DFT results

With SevenNet-l3i5 (machine-learned potential), we obtain for a (0001) slab of quartz (silicon(IV) oxide) (No. 154) (7.3 Å thick film) an E$_{surf}$ of 2.19 J m-2. In experiments on SiO2 (quartz, P3121), the mean surface energy is 0.78 J/m² (powder). With r2SCAN, we obtain for a S atom occupying a C lattice site (S_C) in CN4Nb4W (P3m1) (sublattice concentration 1/4) a lattice parameter a of 2.965 Å, a length of lattice vector c of 14.50 Å, an average distance from the dopant site to its 6 nearest neighbors of 2.341 Å and a volumetric strain based on volume per atom of 1.839 %. Calculations on In3AsSb2 (Imm2) with PBEsol yield an average volume per atom of 32.4 Å3/atom. With revPBE, we obtain for the (111) surface of L12 MnPt3 (Pm-3m) (8.9 Å film) a spin polarisation in the vicinity of the Fermi level of 1.57 % and a max. atomic spin moment m$_{s}$ of 3.977 Bohr magnetons. Calculations on a neutral missing Fe atom (v$_{Fe}$) in iron triiodide (No. 162) (24-atom supercell) with rev-vdW-DF2 yield a DOS within ~0.4 eV of E$_{F}$ of 1.106 states/eV per atom, a spin polarisation in the vicinity of the Fermi level of -26.70 %, a net spin magnetisation per cell of 11.17 Bohr magnetons and a max. atomic spin moment m$_{s}$ of 2.824 Bohr magnetons. Calculations on tetragonal lanthanum carbide with r2SCAN yield an average volume per atom of 17.1 Å3/atom. In experiments on LaC2 (I4/mmm), the volume is 16.95 Å³/atom (diffraction). Calculations on K$_{2}$As$_{2}$SnS$_{6}$ (No. 147) with PBE yield a lattice parameter a of 6.783 Å and a length of lattice vector c of 7.407 Å. Measurements on K2As2SnS6 (P-3) find a = 6.717, c = 7.204 Å (293 K, diffraction). Calculations on a (110)-oriented rutile-type tungsten(IV) oxide surface (3.5 Å thick film) with PBEsol yield a work function of 5.67 eV. Experimentally, WO2 (P21/c) has a work function of 4.95 eV. With r2SCAN, we obtain for hafnium(IV) silicate (No. 109) an average volume per atom of 10.2 Å3/atom. Experiment gives HfSiO4 (I41/amd) a volume of 10.73 Å³/atom (diffraction). Calculations on a (11$\bar{2}$0)-oriented ordered Cd$_{0.5}$Zn$_{0.5}$S surface (No. 156) (3.9 Å thick film) with MACE-MPA-0 (machine-learned potential) yield an E$_{surf}$ of 0.23 J m-2. Calculations on rhombohedral tetraaluminium tricarbide with HSEsol yield a calculated band gap E$_{g}$ of 2.15 eV. In experiments on it, the band gap is 2.3 eV (single crystal, optical absorption). Calculations on a neutral missing Sn atom (v$_{Sn}$) in potassium metastannate (No. 62) (supercell size: 24 atoms, reference: pure elements) with PBEsol yield a ΔE$_{f}$ of 8.00 eV. With MS2, we obtain for a (111)-oriented fcc gold surface (4.7 Å thick film) a DOS within ~0.2 eV of E$_{F}$ of 0.308 states/eV per atom. Calculations on a (11$\bar{2}$0)-oriented CuPt-ordered GaP$_{0.5}$As$_{0.5}$ surface (7.8 Å thick film) with LDA yield a calculated E$_{g}$ (direct) of 1.542 eV. Experiment gives GaP0.5As0.5 (alloy, F-43m) a smallest direct gap of 2.04 eV (polycrystal, 1e+17 carriers per cm³, 300 K, electroreflectance). Calculations on a neutral missing Zn atom (v$_{Zn}$) (site 1 of 3) in ordered Mg$_{0.25}$Zn$_{0.75}$O (No. 156) (supercell size: 32 atoms, reference: pure elements) with MACE-MPA-0+D3(BJ) (machine-learned potential) yield a ΔE$_{f}$ of 4.67 eV. Calculations on O at the F position (O$_{F}$) in rhombohedral ferric fluoride (No. 167) (substitution level 1/24) with PBEsol (remark: not the ground state; doubtful: the cells may be in different spin or electronic states, so their differences needn't come from the stated change) yield a substitutional energy of 2.33 eV. With HSE06@PBE, we obtain for a freestanding sheet of ordered W$_{0.5}$Mo$_{0.5}$Se$_{2}$ (No. 12) (thickness 1 layer) a calculated E$_{g}$ (direct) of 2.081 eV. In the lab, bulk W0.5Mo0.5Se2 (alloy, P63/mmc) shows a smallest direct gap of 1.56 eV (optical absorption at room temperature). With PBE, we obtain for zirconium(III) nitride (No. 194) a DOS within ~0.4 eV of E$_{F}$ of 0.257 states/eV per atom. With r2SCAN, we obtain for MgHfRe$_{2}$Fe$_{2}$ (No. 6) a DOS within ~0.4 eV of E$_{F}$ of 0.692 states/eV per atom, a spin polarisation in the vicinity of the Fermi level of 8.41 % and a max. atomic spin moment m$_{s}$ of 2.218 Bohr magnetons. Calculations on Se at the O position (Se$_{O}$) (next to 2 Nb and 1 W) in Nb$_{2}$WVO$_{8}$ (No. 10) (substitution level 1/16) with LDA yield a DOS within ~0.4 eV of E$_{F}$ of 0.535 states/eV per atom, a spin polarisation in the vicinity of the Fermi level of 26.61 %, a net spin magnetisation per cell of 3.591 Bohr magnetons and a max. atomic spin moment m$_{s}$ of 1.110 Bohr magnetons. With PBE, we obtain for ordered Zr$_{0.6}$Ti$_{0.4}$C (No. 12) a DOS within ~0.2 eV of E$_{F}$ of 0.150 states/eV per atom. Calculations on a (11$\bar{2}$0)-oriented BeGePAs surface (No. 160) (9.5 Å thick film) with r2SCAN (remark: doubtful: it includes the strain energy of another functional's geometry) yield an E$_{surf}$ of 0.87 J m-2. With PBEsol, we obtain for P at the Ge position (P$_{Ge}$) (site 3 of 5) in ordered Si$_{0.375}$Ge$_{0.625}$ (No. 156) (20% P substitution) a lattice parameter a of 3.973 Å, a length of lattice vector c of 12.34 Å, an average distance from the dopant site to its 4 nearest neighbors of 2.331 Å and a volumetric strain based on volume per atom of -3.133 %. With PBEsol, we obtain for a (11$\bar{2}$0)-oriented InAlCTe surface (No. 160) (7.1 Å thick film) an average nearest-neighbor distance of 2.202 Å, a height difference between the highest and lowest nuclei in the film of 6.837 Å and a smallest interatomic separation of 1.907 Å. Calculations on a neutral missing Al atom (v$_{Al}$) in ordered Nb$_{3}$Al$_{0.5}$Ga$_{0.5}$ (No. 200) (supercell size: 32 atoms, reference: pure elements) with PET-OMAD-S (machine-learned potential) yield a ΔE$_{f}$ of 3.35 eV. Calculations on a freestanding sheet of barium tin tetrafluoride (No. 129) (N = 2 layers) with PBE+D3 yield an electron effective mass m* of 0.47 m0. Calculations on a (110)-oriented Co$_{2}$ZrGa Heusler alloy surface (6.3 Å thick film) with r2SCAN (remark: doubtful) yield a work function of 3.98 eV. Calculations on a (100)-oriented MnP-type palladium monosilicide surface (13.9 Å thick film) with LDA (remark: doubtful: it includes the strain energy of another functional's geometry) yield an E$_{surf}$ of 1.94 J m-2. With MACE-MPA-0+D3(BJ) (machine-learned potential), we obtain for a neutral missing As atom (v$_{As}$) (3-fold site) in arsenious sulfide (No. 12) (30-atom supercell, As-rich conditions) a ΔE$_{f}$ of 0.92 eV. Calculations on LiScBiNbO$_{6}$ (No. 6) with PBE (remark: doubtful: it includes the strain energy of another functional's geometry) yield a formation energy referenced to the Pm phases of LiBi$_{2}$NbO$_{6}$ and LiSc$_{2}$NbO$_{6}$ of -28.54 meV/atom. With rev-vdW-DF2, we obtain for Hf$_{4}$TiSnS$_{12}$ (No. 2) an average volume per atom of 21.9 Å3/atom. Calculations on a (110)-oriented LuAu$_{2}$In surface (No. 225) (9.8 Å thick film) with PBE yield an average nearest-neighbor distance of 2.970 Å, a height difference between the highest and lowest nuclei in the film of 7.617 Å and a smallest interatomic separation of 2.945 Å.